TM run on Al2Sc6NO (space group Fm-3m) finished: DOS within ~0.2 eV of EF = 0.551 states/eV per atom
PET-MAD-S 1.6 (machine-learned potential) run on BiAl2Ga2Sb3 (space group C2) finished: bulk modulus = 48 GPa
DFT (PBEsol) run on Al2Ga3As4Sb (space group Imm2) finished: wavenumber of the lowest-lying optical phonon at the Brillouin zone centre (negative if imaginary) = 51.24 1/cm
DFT (r2SCAN) run on Al5P3As2 (space group Cm) (remark: doubtful) finished: average electron effective mass = 0.32 m_e
r2SCANh run on AlN (space group Fm-3m) finished: calculated smallest valence-to-conduction band gap at the same k-point = 7.383 eV [measured: AlN (F-43m): smallest direct gap 5.93 eV (film, spectroscopic ellipsometry)]
r2SCAN+SOC run on GaCu3Ti2 (space group P4/mmm) finished: largest atomic spin magnetic moment = 0.585 μB, largest single-atom μ_orb (magnitude) = 0.004 μB
PET-MAD-S 1.6 (machine-learned potential) run on Al2TeSe4 (space group I4/m) finished: VRH shear modulus G = 20.64 GPa, modulus of elasticity (Hill average) = 47.57 GPa, elastic constant C11 = 47.49 GPa, elastic constant C12 = -4.18 GPa, elastic constant C13 = 13.93 GPa, elastic constant C33 = 80.47 GPa
N12 run on Zn3Cd2S2Te3 (space group R3m), P = 1.5 GPa finished: mean atomic volume = 26.1 A^3/atom